Simulation summary

PBEsol run on (001)-oriented YbPdZn surface (Pnma), 7.8-Å-thick slab (remark: doubtful: the average over energy may be far from the value at the Fermi level itself, and can even change the other way) finished: density of electronic states g(E) within roughly 0.2 eV on either side of the Fermi level = 2.546 states/eV per atom
PBEsol run on Na2CrF4 (P21/c) finished: mean atomic volume = 13 A^3/atom [expt.: volume = 12.92 Å³/atom (diffraction)]